Task: estimate the r2SCAN+rVV10 result for ScAs (100) on Zn3P2 (001).
Answer: shortest distance across 2.44 Å and interface dipole 1.11 eV

Q: What does r2SCAN+rVV10 give for ZnPtF6 (01-12) on SiC (110) (F-43m)?
A: The work of separation is 2.73 J/m², the shortest distance across is 1.44 Å and the interface dipole is 1.93 eV.

Task: estimate the r2SCAN+rVV10 result for ZrGe (001) on Cu (110).
Answer: work of separation 2.63 J/m², shortest distance across 2.27 Å and contact potential -0.665 eV

Task: estimate the r2SCAN+rVV10 result for LaOS (201) on InP (100).
Answer: work of separation 0.870 J/m², shortest distance across 2.12 Å and interface dipole -0.837 eV

Task: estimate the r2SCAN+rVV10 with HSE06 band edges result for F-43m BN(100) on I4/mmm Ba2ZrO4(001).
Answer: valence offset (film less substrate) 1.42 eV and conduction offset (film less substrate) 2.61 eV

Q: What does r2SCAN+rVV10 give for Sn (100) on LaLuO3 (100)?
A: The shortest distance across is 2.18 Å and the interface dipole is 1.09 eV.

Q: What does r2SCAN+rVV10 give for rock-salt NbN (100) on MgO (100) (remark: this method failed a lab check: work of separation)?
A: The work of separation is 0.650 J/m².

Q: What does r2SCAN+rVV10 give for NdPt2 (111) on Cu (111), lattice match 3?
A: The work of separation is 2.89 J/m², the shortest distance across is 2.42 Å and the contact potential is -0.915 eV.

Task: estimate the r2SCAN+rVV10 result for CuZn(110) on MgO(001) (rock salt structure) (remark: this method failed a lab check: a work of adhesion's change between two substrates).
Answer: work of separation 0.620 J/m², work of adhesion (at most twice the metal's surface energy) 0.622 J/m² and contact angle 128 degrees

In experiments on ZnSe (P63mc), the density is 5.26 g/cm³ (wurtzite, 300 K). In experiments on ZnSe (F-43m), the cohesive energy is 2.58 eV per atom (printed per chemical bond, four bonds per atom pair).
Q: What does DFT-r2SCAN give for wurtzite ZnSe [P63mc]?
A: The density is 5.27 g/cm³, the energy above competing phases is -523 meV/atom and the cohesive energy is 2.85 eV/atom.

Task: estimate the r2SCAN+rVV10 result for ThIr5 (10-10) on monoclinic HfO2 (10-1) (remark: this method failed a lab check: work of separation).
Answer: work of separation 2.19 J/m²

Task: estimate the r2SCAN+rVV10 result for AlTi4N3 (0001) on AuSn (10-11), lattice match 3.
Answer: work of separation 3.38 J/m², shortest distance across 2.60 Å and contact potential 0.232 eV

Task: estimate the r2SCAN+rVV10 with HSE06 band edges result for the 2D heterostructure HfSe2/HfS3 (remark: this method failed a lab check: barrier for holes).
Answer: hole barrier from the lower sheet into the upper -0.684 eV

Q: What does r2SCAN+rVV10 with HSE06 band edges give for single-layer ZrS2 in contact with Ta (110) (remark: the sheet didn't stay whole; this method failed a lab check: a barrier's change between two contacts, against spectra)?
A: The electron barrier is 0.629 eV and the hole barrier is 1.36 eV.

Q: What does r2SCAN+rVV10 give for SrTiO3 (100) on Sr2TiO4 (001)?
A: The work of separation is 2.98 J/m², the shortest distance across is 1.95 Å and the interface dipole is 2.60 eV.

Task: estimate the r2SCAN+rVV10 with HSE06 band edges result for the Nb (111)/rhombohedral Al2O3 (0001) interface (remark: this method failed a lab check: a barrier's change between two metals on one substrate).
Answer: electron barrier 3.77 eV and hole barrier 4.43 eV

Task: estimate the r2SCAN+rVV10 result for Pn-3m Cu2O(111) on P63/mmc K3As(0001).
Answer: work of separation 1.23 J/m², shortest distance across 2.44 Å and interface dipole 3.27 eV

Q: What does r2SCAN+rVV10 give for AgInS2 (101) on WSe2 (0001)?
A: The work of separation is 0.266 J/m², the shortest distance across is 3.10 Å and the interface dipole is 0.289 eV.

Task: estimate the r2SCAN+rVV10 result for P-4m2 HgCdTe2(001) [zincblende (100)] on Fm-3m Mg2Si(110).
Answer: work of separation 0.758 J/m², shortest distance across 2.64 Å and interface dipole 0.135 eV

Q: What does r2SCAN+rVV10 give for the 2D heterostructure HfS2/MoTe2?
A: The binding energy is 15.7 meV/Å², the spacing is 3.59 Å and the interface dipole is 0.157 eV.

Task: estimate the r2SCAN+rVV10 with HSE06 band edges result for an In (101)/YVO4 (100) stack.
Answer: electron barrier 0.260 eV

Q: What does r2SCAN+rVV10 with HSE06 band edges give for the MgSc2S4 (110)/SrTiO3 (110) heterojunction, lattice match 2?
A: The valence offset (film less substrate) is 0.643 eV and the conduction offset (film less substrate) is -0.0841 eV.

Task: estimate the r2SCAN+rVV10 result for Ti6Ge5 (010) on MoSi2 (101).
Answer: work of separation 3.22 J/m², shortest distance across 2.28 Å and contact potential -1.11 eV

Q: What does r2SCAN+rVV10 give for fcc Co (111) on Ac2O3 (0001)?
A: The shortest distance across is 1.96 Å and the interface dipole is 2.57 eV.

Task: estimate the r2SCAN+rVV10 result for Im-3m W(110) on Imma Ca3GeO(110) (remark: this method failed a lab check: work of separation).
Answer: work of separation 2.56 J/m²

Task: estimate the r2SCAN+rVV10 with HSE06 band edges result for the WN (0001)/PdF4 (100) interface (remark: this method failed a lab check: a barrier's change between two metals on one substrate).
Answer: electron barrier 1.47 eV and hole barrier 1.48 eV

Task: estimate the r2SCAN+rVV10 with HSE06 band edges result for the LaAsTe (001)/CaS (100) heterojunction.
Answer: valence offset (film less substrate) 2.05 eV and conduction offset (film less substrate) -0.893 eV

Q: What does r2SCAN+rVV10 with HSE06 band edges give for the Ga2AsP (112) [zincblende (110)]/HfSiO4 (101) heterojunction?
A: The valence offset (film less substrate) is 2.34 eV and the conduction offset (film less substrate) is -3.19 eV.

Q: What does r2SCAN+rVV10 give for ZrSi2 (010) on Ca4Sb2O (001)?
A: The shortest distance across is 2.92 Å and the interface dipole is 1.38 eV.

Q: What does r2SCAN+rVV10 give for Fd-3m Si(110) on Fddd Sc2S3(001)?
A: The work of separation is 1.40 J/m², the shortest distance across is 2.24 Å and the interface dipole is 0.848 eV.

As measured, CdGa2O4 (Fd-3m) has a band gap of 3.5 eV (powder, diffuse reflectance).
Q: What does DFT-HSE06 give for CdGa2O4 [Pnma]?
A: The calculated band gap is 3.16 eV.

Q: What does r2SCAN+rVV10 give for Nd (0001) on Bi2GeTe4 (0001) (remark: this method failed a lab check: work of separation)?
A: The work of separation is 1.75 J/m².